DFT results

t-HfO<sub>2</sub> | SevenNet-0+D3(BJ) (machine-learned potential) | mean atomic volume: 11.0 Å3/atom [observed: HfO2 (P21/c): volume = 11.53 Å³/atom (diffraction)]
zinc-blende FeN in F-43m | PET-MAD-S 1.6 (machine-learned potential) | mean atomic volume: 9.2 Å3/atom [observed: volume = 9.99 Å³/atom (diffraction)]
ordered Hg<sub>0.2</sub>Zn<sub>0.8</sub>S in R3m, no. 160 | PBEsol | mean atomic volume: 20.4 Å3/atom
AlN in F-43m, no. 216, (001)-plane biaxial strain: +1.6% | r2SCAN | mean atomic volume: 10.6 Å3/atom [observed: unstrained AlN (P63mc): volume = 10.43 Å³/atom (diffraction)]
TaP in P-6m2, no. 187 | rSCAN | mean atomic volume: 15.8 Å3/atom
ordered Cd<sub>0.5</sub>Zn<sub>0.5</sub>S<sub>0.5</sub>Se<sub>0.5</sub> in R3m, no. 160 | PBEsol | mean atomic volume: 23.5 Å3/atom
MgCdSe2 in P3m1 | r2SCAN | mean atomic volume: 27.6 Å3/atom
VNbSiN in R3m, at 1.5 GPa | PET-MAD-S 1.6 (machine-learned potential) (remark: doubtful: it relaxed to a cell whose proportions differ from the given one's by over 8%) | mean atomic volume: 12.1 Å3/atom
Cs<sub>2</sub>LiBiCl<sub>6</sub> in P4/mmm, no. 123 | PBE | mean atomic volume: 33.3 Å3/atom
Nb in Im-3m, no. 229 | r2SCAN | mean atomic volume: 18.0 Å3/atom [observed: volume = 18.07 Å³/atom (diffraction)]
ordered PbS<sub>0.5</sub>Te<sub>0.5</sub> in P4/nmm, no. 129, at a pressure of 4.5 GPa | CHGNet 0.3.0 (machine-learned potential) | mean atomic volume: 28.6 Å3/atom
ordered Cd<sub>0.5</sub>Hg<sub>0.5</sub>Se<sub>0.5</sub>Te<sub>0.5</sub> in R3m, no. 160, at a pressure of 2 GPa | LDA | mean atomic volume: 29.6 Å3/atom
Ni2PAs in Amm2, -0.5% biaxial strain in the (001) plane | PET-MAD-S 1.6 (machine-learned potential) | mean atomic volume: 13.1 Å3/atom
Hf2ZrTiS2Se6 in Cm | r2SCAN+D3(BJ) | mean atomic volume: 23.8 Å3/atom
anatase TiO<sub>2</sub>, at a pressure of 12 GPa | PBEsol+U | mean atomic volume: 10.8 Å3/atom [observed: TiO2 (I41/amd) at ambient pressure: volume = 11.17 Å³/atom (diffraction)]
ordered GaP<sub>0.25</sub>As<sub>0.75</sub> in P-4m2, no. 115 | PBEsol | mean atomic volume: 22.0 Å3/atom
paratellurite (TeO<sub>2</sub>) | PBE | mean atomic volume: 15.7 Å3/atom [observed: volume = 14.70 Å³/atom (diffraction)]
Ba<sub>2</sub>LaCu<sub>2</sub>TlO<sub>7</sub> in Pmm2, no. 25, ε_[001] = +1%, uniaxial | r2SCAN | mean atomic volume: 15.0 Å3/atom
InGa<sub>5</sub>N<sub>5</sub>Sb in P3m1, no. 156 | PBE | mean atomic volume: 15.4 Å3/atom
fcc NbH<sub>2</sub> | PBE | mean atomic volume: 7.9 Å3/atom [observed: volume = 7.92 Å³/atom (diffraction)]
NaAgCl<sub>2</sub> in P3m1, no. 156 | PBE | mean atomic volume: 22.6 Å3/atom
ThCr2Si2-type LaPd<sub>2</sub>As<sub>2</sub>, (001)-plane biaxial strain: +2% | PBE | mean atomic volume: 20.2 Å3/atom
In2Ga3B3N8 in Pm | PBEsol | mean atomic volume: 10.0 Å3/atom
Pb2HfNbO6 in P4/mmm, under biaxial strain of +2.25% in the (100) plane | PBEsol | mean atomic volume: 14.0 Å3/atom